First-principles data

PBEsol predicts that Ga2 O6 Sc1 Y1 in P-3m1 (+1.5% biaxial strain in the (10-10) plane) has a volume of 11.8 Å3/atom.

PBEsol gives Cd3 Sb4 Zn3 in P-42m (at 6 GPa) a volume of 24.6 Å3/atom.

EAM (force field) predicts that Fe1 Ni1 in Fmmm (+1% uniaxial strain along [100]) has a volume of 11.3 Å3/atom. In the lab, unstrained Fe1 Ni1 (P4/mmm) shows a volume of 11.49 Å³/atom (diffraction).

MACE-MPA-0 (machine-learned potential) predicts that Hf1 O6 Pb2 Sn1 in P4/mmm has a volume of 14.1 Å3/atom.

PET-MAD-S 1.6 (machine-learned potential) predicts that As2 Cd1 Ge1 Rb1 in P-1 (-1.2% uniaxial strain along [100]) has a volume of 27.8 Å3/atom. In the lab, unstrained As2 Cd1 Ge1 Rb1 (P-1) shows a volume of 27.30 Å³/atom (173 K, diffraction).

PBE gives Hf1 N3 Ta1 Zr1 in P-3m1 a volume of 11.5 Å3/atom.

r²SCAN predicts that Si1 Ti1 in Cmmm has a volume of 14.4 Å3/atom.

RPBE predicts that Cu1 Na1 O2 Zn1 in I4mm (at 7.5 GPa) has a volume of 12.3 Å3/atom.

MACE-MPA-0 (machine-learned potential) predicts that ErTlSeTe in R3m has a volume of 32.0 Å3/atom.

PBE predicts that BaTiO3 in Amm2 has a volume of 13.6 Å3/atom. Experiment gives BaTiO3 (Amm2) a volume of 12.85 Å³/atom (diffraction).

PBE predicts that Al3 As4 In1 in P-43m has a volume of 24.8 Å3/atom.

PBEsol gives PtPdTe4 in P2/m (-1% biaxial strain in the (001) plane) a volume of 23.8 Å3/atom.

SevenNet-l3i5 (machine-learned potential) predicts that Ca1 O3 Ta1 in Pm-3m (-0.75% uniaxial strain along [110]) has a volume of 13.0 Å3/atom.

r²SCAN gives In1 N2 Sc1 in R-3m (+3% uniaxial strain along [0001]) a volume of 12.2 Å3/atom.

PBEsol gives Ba2 Ca1 Re1 S6 in I4/m (-1% uniaxial strain along [001]) a volume of 23.8 Å3/atom.

PBE predicts that Ca1 O3 Zr1 in P3m1 (+1% biaxial strain in the (0001) plane) has a volume of 13.0 Å3/atom. Experimentally, unstrained Ca1 O3 Zr1 (Pm-3m) has a volume of 12.99 Å³/atom (diffraction).

SevenNet-0 (machine-learned potential) gives MgZnSe2 in P4/mmm a volume of 20.3 Å3/atom.

PET-OMat-S (machine-learned potential) predicts that Pb1 S1 Se1 Sn1 in Pmm2 (-2.25% biaxial strain in the (001) plane) has a volume of 27.6 Å3/atom.

PET-OMAD-S (machine-learned potential) predicts that Ge1 Si1 Ti2 in P2/m (+3% biaxial strain in the (001) plane) has a volume of 15.4 Å3/atom.

r2SCAN+D4 gives Al4 Ba1 in I4/mmm a volume of 23.3 Å3/atom.

PET-OMAD-S (machine-learned potential) predicts that Mo3 Nb3 W1 in R3m (+2% biaxial strain in the (0001) plane) has a volume of 17.2 Å3/atom.

PET-OMat-S (machine-learned potential) predicts that B2 MnPd (+1% uniaxial strain along [001]) has a volume of 15.2 Å3/atom. As measured, unstrained MnPd (Pm-3m) has a volume of 15.63 Å³/atom (diffraction).

PBE gives Mg2SiO4 in Fd-3m a volume of 9.7 Å3/atom. In the lab, it shows a volume of 9.36 Å³/atom (diffraction).

PBEsol+D3(BJ) predicts that Ga3 Li1 in Pm-3m has a volume of 15.4 Å3/atom.

PBEsol predicts that Al1 As1 Bi2 In2 in P3m1 (at 2 GPa) has a volume of 31.2 Å3/atom.

GFN1-xTB (tight binding) gives AlB3N4 in Pmm2 (remark: doubtful: it relaxed to a cell whose proportions differ from the given one's by over 8%) a volume of 11.5 Å3/atom.

PBE predicts that wolframite NiWO4 (spins alternating (100) planes) has a volume of 10.8 Å3/atom. Measurements on NiWO4 (P2/c) find a volume of 10.65 Å³/atom (diffraction).

vdW-DF-C09 gives Cd4 Te5 Zn1 in Imm2 (-2% biaxial strain in the (001) plane) a volume of 32.9 Å3/atom.

rev-vdW-DF2 gives 1T'-TaTe2 in C2/m (-0.5% biaxial strain in the (001) plane) a volume of 26.2 Å3/atom. Experiment gives unstrained TaTe2 (C2/m) a volume of 26.32 Å³/atom (diffraction).

PBEsol gives Mo1 O6 W1 in P4/mmm (at 2.5 GPa) a volume of 13.5 Å3/atom.

RPBE predicts that Fe1 O6 Ru1 Ti2 in R3 has a volume of 10.8 Å3/atom.

PBEsol predicts that paraelectric LiNbO3 in R-3c (+1.5% biaxial strain in the (0001) plane) has a volume of 10.8 Å3/atom. Experiment gives unstrained LiNbO3 (R-3c) a volume of 10.29 Å³/atom (diffraction).